Computed values

AgNCO in R3m, on the lattice of NaNCO / LDA / direction-averaged hole mass m_h (harmonic mean) 1.029 m₀
Na₂ZnSiSe₄ in I4̄, at 2 GPa / TASK / direction-averaged hole mass m_h (harmonic mean) 0.697 m₀
CrSBr in C2/m / r²SCAN+rVV10 / direction-averaged hole mass m_h (harmonic mean) 2.446 m₀ / maximum atom-resolved spin moment 2.928 μB; vs observed: CrSBr (orthorhombic FeOCl-type, Pmmn): ordered moment = 3.09 μB (for Cr, 1.8 K, neutron powder diffraction)
Cs₃PSeS₂ in Cm, 33% unlike-species pairs, Cm ordering / PBEsol (remark: doubtful) / direction-averaged hole mass m_h (harmonic mean) 2.244 m₀
manganese selenide MnSe in R3̄m / PBEsol / direction-averaged hole mass m_h (harmonic mean) 0.178 m₀ / maximum atom-resolved spin moment 4.081 μB
LiLuNiPb intermetallic in F4̄3m / rev-vdW-DF2 (remark: doubtful: the gap is so narrow that the bands may be inverted) / direction-averaged hole mass m_h (harmonic mean) 0.226 m₀
Ba2MnP2O8 in C2/m / HSE06 (remark: doubtful) / direction-averaged hole mass m_h (harmonic mean) 1.753 m₀
scandium indium lead chloride ScInPbCl₆ in P312 / PBEsol (remark: doubtful) / direction-averaged hole mass m_h (harmonic mean) 1.663 m₀
radium cadmium phosphide RaCd₂P₂ in P3̄m1 / PBEsol / direction-averaged hole mass m_h (harmonic mean) 0.138 m₀
CdMg₄S₃Te₂ in Imm2 / optB88-vdW / direction-averaged hole mass m_h (harmonic mean) 0.610 m₀
scandium lead zirconium oxide Sc₂PbZrO₆ in R3 / mBJ / direction-averaged hole mass m_h (harmonic mean) 4.767 m₀
B₂Al₄As₅P in P3m1 / r²SCAN+D3(BJ) / direction-averaged hole mass m_h (harmonic mean) 0.280 m₀
4H-SiC, shear strain of +4.5% between the [11̄00] and [112̄0] directions / MS2 / direction-averaged hole mass m_h (harmonic mean) 0.664 m₀; vs observed: unstrained SiC (4H, P63mc): hole mass = 1 m_e (300 K)
Cd₂PbSe₂Te in P3m1, cell parameters taken from Cd₂HgSe₂Te / LDA / direction-averaged hole mass m_h (harmonic mean) 0.399 m₀
C₃I₆ in P1̄ / SOGGA (remark: doubtful) / direction-averaged hole mass m_h (harmonic mean) 1.104 m₀
tin bismuth hafnium oxide SnBi₂HfO₆ in R3 / PBEsol / direction-averaged hole mass m_h (harmonic mean) 0.719 m₀ / isotropic shear modulus μ (Hill approximation) 17.76 GPa / E_Hill 49.44 GPa / elastic stiffness coefficient c11 166.0 GPa / elastic stiffness coefficient c12 142.9 GPa